Calculated properties

formula  symmetry  case  functional  remark  highest optical phonon frequency at Γ [cm^-1]  observed
MgZn3S4  P3m1  -1.2% uniaxial strain along [0001]  DFT-PBEsol  without LO-TO splitting  391  -
In2PSb  R3m  -  DFT-PBE  without LO-TO splitting  282  -
PdCoSi4  P4/mmm  +2.25% biaxial strain in the (001) plane  DFT-PBEsol  without LO-TO splitting  402  -
CoCrTe4  P21/c  -  PET-OMat-S (machine-learned potential)  without LO-TO splitting  315  -
diamond (C)  -  -  DFT (LDA)  without LO-TO splitting  1324  highest zone-centre phonon = 1332 cm⁻¹ (diamond, single crystal, Raman)
In2Cu  Fm-3m  uniaxial [001] strain of +1.6%  DFT (LDA)  without LO-TO splitting  163  -
CdMg7S6Te2  P3m1  -  PET-OMat-S (machine-learned potential)  without LO-TO splitting  381  -
β-tin Si  I41/amd  +2% biaxial strain in the (001) plane  GFN1-xTB (tight binding)  without LO-TO splitting  264  unstrained Si (diamond cubic, Fd-3m): highest zone-centre phonon = 520 cm⁻¹ (single crystal, micro-Raman)
CdZn5P4  P-42m  -  PET-OMat-S (machine-learned potential)  without LO-TO splitting  352  -
FeCo3  C2/m  -  PET-OMat-S (machine-learned potential)  without LO-TO splitting  275  -
ordered Cd0.6Hg0.4Te  R3m  -  MACE-MPA-0 (machine-learned potential)  without LO-TO splitting  146  -
ZrNbN2  P-6m2  +1.5% biaxial strain in the (0001) plane  DFT-PBE  without LO-TO splitting  616  -
Sc3Zr2N3O4  Immm  -  SevenNet-l3i5 (machine-learned potential)  without LO-TO splitting  846  -
HfPt2S6  C2/m  fixed HfPt2Se6 cell  PBE+D3(BJ)  without LO-TO splitting  331  -
MgGeN2  R3m  ε_biax = +0.8% in the (0001) plane  DFT (r2SCAN)  without LO-TO splitting  829  -
InAlPSb  Pmm2  -  DFT-PBEsol  without LO-TO splitting  367  -
HfSSe  P3m1  -  PBE+D3(BJ)  without LO-TO splitting  304  -
In4AlSbAs6  C222  -  PET-OMAD-S (machine-learned potential)  without LO-TO splitting  315  -
Ruddlesden-Popper Sr2TiO4  I4/mmm  ε_biax = -1.5% in the (100) plane  PET-MAD-S 1.6+D3(BJ) (machine-learned potential)  without LO-TO splitting  596  unstrained Sr2TiO4 (I4/mmm): highest zone-centre phonon = 578 cm⁻¹ (powder, Raman)
ordered Mg0.5Zn0.5O  Pmc21  uniaxial [100] strain of +1.6%  DFT-PBEsol  without LO-TO splitting  549  -
SiGe  R3m  -0.5% biaxial strain in the (0001) plane  DFT (r2SCAN)  without LO-TO splitting  475  Si0.5Ge0.5 (diamond-type random alloy, Fd-3m): highest zone-centre phonon = 490 cm⁻¹ (film, 300 K, Raman scattering)
NaSr2SiI  P4mm  -  PBEsol+D3(BJ)  without LO-TO splitting  319  -
LaTiAl4  P6/mmm  uniaxial [11-20] strain of +3%  DFT-PBEsol  without LO-TO splitting  367  -
InGa4AlSb6  R3  -  PET-OMat-S+D3(BJ) (machine-learned potential)  without LO-TO splitting  310  -